{"formula": "Fe3NiO4", "sg": "Pm-3m", "xc": "PBE", "density of states within about 0.4 eV of the Fermi level [states/eV per atom]": 0.861, "spin polarisation near the Fermi level [%]": -83.41, "largest spin moment on one atom [μB]": 3.683, "energy of mixing from FeO and NiO in the Fm-3m structure [meV/atom]": -3.750}
{"formula": "GaP (gallium monophosphide)", "sg": "R-3m, rhombohedral", "case": "neutral P_i center, periodic cell with 28 atoms", "xc": "r²SCAN", "largest shift of a host atom [Å]": 1.239}
{"formula": "Ti2N2O", "sg": "Cmc2_1, orthorhombic", "xc": "PBE", "volume [Å³/atom]": 16.7}
{"formula": "C15 ZrMo2", "sg": "Fd-3m, cubic", "case": "neutral V_Zr center, periodic cell with 24 atoms", "xc": "AM05", "density of states within about 0.4 eV of the Fermi level [states/eV per atom]": 0.858}
{"formula": "Bi2Sb4Te9", "sg": "P-1, triclinic", "case": "I_Te center (site 3 of 5), 1 out of 18", "xc": "MACE-MPA-0+D3(BJ) (machine-learned potential)", "substitution energy [eV]": -0.55}
{"formula": "Sc2TaNbO8", "sg": "Immm, orthorhombic", "xc": "revPBE", "hole mass (harmonic mean over directions) [m_e]": 2.262}
{"formula": "Ga5AlSb4As2", "sg": "C2, monoclinic", "xc": "MACE-MPA-0+D3(BJ) (machine-learned potential)", "longitudinal speed of sound in a polycrystal [km/s]": 4.238, "transverse speed of sound in a polycrystal [km/s]": 2.302, "elastic Debye temperature [K]": 256.2}
{"formula": "CuP2 (copper diphosphide)", "sg": "P2_1/c, monoclinic", "xc": "PBE", "volume [Å³/atom]": 16.3, "measured": "volume = 16.14 Å³/atom (diffraction)"}
{"formula": "Si7C", "sg": "Amm2, orthorhombic", "case": "neutral V_Si center (site 2 of 5), periodic cell with 32 atoms", "xc": "PBE", "density of states within about 0.4 eV of the Fermi level [states/eV per atom]": 0.171}
{"formula": "rock-salt tin monocarbide", "case": "(0 0 1) slab, film thickness 4.7 Å", "xc": "PBE", "remark": "doubtful", "density of states within about 0.2 eV of the Fermi level [states/eV per atom]": 0.655}
{"formula": "Ga2AlP3", "sg": "P3m1, trigonal", "case": "neutral V_Al center, pure-element reservoirs, 24-atom supercell", "xc": "MACE-MPA-0 (machine-learned potential)", "defect formation energy [eV]": 3.33}
{"formula": "ordered W0.5Mo0.5N", "sg": "P3m1, trigonal", "case": "(11-20) slab, film thickness 7.0 Å", "xc": "LDA", "mean distance to the nearest neighbour [Å]": 2.076, "distance between the film's outermost nuclei [Å]": 5.501, "shortest distance between two atoms [Å]": 2.016}
{"formula": "Ba2SrTi3O9", "sg": "P3m1, trigonal", "xc": "PBE", "density [g/cm³]": 5.503, "mean distance to the nearest neighbour [Å]": 2.059, "lattice constant a [Å]": 5.687, "lattice constant c [Å]": 7.002, "mean distance from Ba to its 12 nearest neighbours [Å]": 2.857, "mean distance from Sr to its 12 nearest neighbours [Å]": 2.839}
{"formula": "PbFCl-type SrFCl", "case": "(1 0 0) slab, film thickness 6.2 Å", "xc": "PBE", "surface energy [J/m2]": 0.46}
{"formula": "ordered CdSe0.5Te0.5", "sg": "P4/nmm, tetragonal", "case": "(1 0 0) slab, film thickness 8.3 Å", "xc": "r²SCAN", "mean distance to the nearest neighbour [Å]": 2.644, "distance between the film's outermost nuclei [Å]": 8.235, "shortest distance between two atoms [Å]": 2.580}
{"formula": "NaAu3", "sg": "Fm-3m, cubic", "xc": "PBEsol", "volume [Å³/atom]": 17.9}
{"formula": "2H-Si0.5Ge0.5", "case": "neutral Si_Ge center, periodic cell with 48 atoms", "xc": "HSE06@PBE", "calculated widest gap near the Fermi level [eV]": 1.018, "calculated gap between filled and empty levels [eV]": 1.018, "measured": "Si0.5Ge0.5 (alloy, amorphous): optical gap = 1.43 eV (film, hydrogenated a-Si,Ge:H, about 50 at.% Ge, magnetron sputtered, Tauc plot)"}
{"formula": "ordered NbAs0.5P0.5", "sg": "Imm2, orthorhombic", "case": "(0 1 0) slab, film thickness 6.9 Å", "xc": "LDA", "density of states within about 0.2 eV of the Fermi level [states/eV per atom]": 0.614}
{"formula": "ThSb (thorium monoantimonide)", "case": "(001) film, ~13 Å thick, outermost Sb replaced by Sn", "xc": "r2SCAN+rVV10", "density of states within about 0.2 eV of the Fermi level [states/eV per atom]": 0.621}
{"formula": "MgCdSSe", "sg": "P3m1", "case": "(11-20) surface, 4.2 Å film", "xc": "HSE06@PBE", "ionization energy [eV]": 7.01}
{"formula": "alpha-sodium aluminum dioxide", "case": "neutral V_Na center, periodic cell with 52 atoms", "xc": "LDA", "remark": "doubtful", "net spin moment of the cell [μB]": 0.263, "largest spin moment on one atom [μB]": 0.018}
{"formula": "InSn", "sg": "Cmme, orthorhombic", "case": "(0 1 0) slab, film thickness 6.9 Å", "xc": "PBE", "mean distance to the nearest neighbour [Å]": 3.256, "distance between the film's outermost nuclei [Å]": 4.775, "shortest distance between two atoms [Å]": 3.198}
{"formula": "TiNbW2S4Se4", "sg": "P-6m2, hexagonal", "xc": "PBE+D3(BJ)", "density of states within about 0.4 eV of the Fermi level [states/eV per atom]": 0.448}
{"formula": "ZnCdO2", "sg": "P4/mmm", "xc": "r²SCAN", "density of states within about 0.2 eV of the Fermi level [states/eV per atom]": 0.050}
{"formula": "Sb2SeTe2", "sg": "P1, triclinic", "xc": "PBE", "lattice constant a [Å]": 4.246, "lattice constant b [Å]": 7.355, "lattice constant c [Å]": 10.72}
{"formula": "HfVO4", "sg": "P2_1, monoclinic", "case": "(0 0 1) slab, film thickness 9.9 Å", "xc": "r²SCAN", "largest spin moment on one atom [μB]": 0.903}
{"formula": "Zr2Ti2CrN5", "sg": "Immm", "case": "(010) surface, 4.4 Å film", "xc": "r²SCAN", "work function [eV]": 2.61}
{"formula": "OsFe2NiB4", "sg": "Pm, monoclinic", "xc": "PET-OMat-S (machine-learned potential)", "bulk modulus [GPa]": 255}
{"formula": "GaAl2N3", "sg": "Cmc21", "case": "neutral Ga-on-Al antisite (site 2 of 2), 48-atom cell, from the pure elements", "xc": "WC", "remark": "doubtful: it includes the strain energy of another functional's geometry", "defect formation energy [eV]": 1.89}
{"formula": "TiRu3O8", "sg": "R-3, rhombohedral", "xc": "PBEsol", "lattice constant a [Å]": 6.864, "lattice constant c [Å]": 8.309}
{"formula": "ZrHf3O8", "sg": "C222", "xc": "LDA+U", "calculated band gap [eV]": 4.00}
{"formula": "Ti3MoN2", "sg": "Imm2, orthorhombic", "case": "(0 1 0) slab, film thickness 4.1 Å", "xc": "optB88-vdW", "density of states within about 0.2 eV of the Fermi level [states/eV per atom]": 0.998}